Rb2Te5 [C2/m, no. 12]
functional: evGW0
computed band gap: 1.1 eV

hexagonal ZrO [P-62m, no. 189]
functional: DFT-HSE06
computed band gap: 0.0 eV

Ca2CdAs2 [Cmc21, no. 36], temperature: 300
functional: Boltzmann equation in PET-MAD, on a structure that the potential relaxed and DFT didn't
mean lattice thermal conductivity at 300 K by the Boltzmann equation in a learned potential: 1.52 W/(m K)
lattice thermal conductivity in its best direction at 300 K by the Boltzmann equation in a learned potential: 1.88 W/(m K)
lattice thermal conductivity in its worst direction at 300 K by the Boltzmann equation in a learned potential: 1.27 W/(m K)
ratio of the best direction's lattice thermal conductivity to the worst's at 300 K by the Boltzmann equation in a learned potential: 1.48
mean lattice thermal conductivity with one isotope of each element at 300 K by the Boltzmann equation in a learned potential: 1.53 W/(m K)
mean width of the phonons, as a share of their frequency, at 300 K by the Boltzmann equation in a learned potential: 2.8 %

BaHgS2 [Cmc21]
functional: DFT-HSE06
computed band gap: 2.0 eV

Ga4GeSiS4 [P3m1, no. 156]
functional: r²SCAN+D4
mean electron mass: 0.24 m_e

GaSnO(BO3) [Pnma]
functional: DFT-HSE06
computed least direct gap: 3.93 eV

Na2MgSiS4 [Pc, no. 7]
functional: DFT-PBEsol
largest longitudinal piezoelectric stress coefficient: 0.65 C/m²
largest coupling of a longitudinal thickness vibration: 14.2 %
largest coupling of a shear thickness vibration: 32.0 %
largest transverse coefficient e31,f of a clamped film: 0.95 C/m²
largest harvesting figure e31,f²/ε: 12.0 GPa

ScCrC2 [P63/mmc], wavelength: 633, thickness: 10
functional: DFT-PBE
chroma C*: 12
share of sunlight that a flat surface absorbs: 44 %
transmittance of daylight through a film 10 nm thick: 44 %
width of the hyperbolic range of photon energy: 0.00 eV
contrast of the reflectance between polarisations at 633 nm: 10 points

NaBF4 [Pmn21]
functional: DFT-r2SCAN
electronic permittivity: 1.74
lowest optical vibration at Γ: 65 cm⁻¹
highest vibration at Γ, with the longitudinal shift: 1189 cm⁻¹

La2MgSi2Te2 [R-3m, no. 166]
functional: DFT-r2SCAN
energy of formation: -1.2 eV/atom

TlIr2O4 [P2/m, no. 10]
functional: vdW-DF3-opt2
density: 10.00 g/cm³
energy above competing phases: 193 meV/atom
states at Fermi level: 0.62 per eV per atom

CdCrO4 [Pmn21, no. 31]
functional: r²SCAN+rVV10
volume: 13 Å³/atom
measured: CdCrO4 (Cmcm): volume 14.29 Å³/atom (diffraction)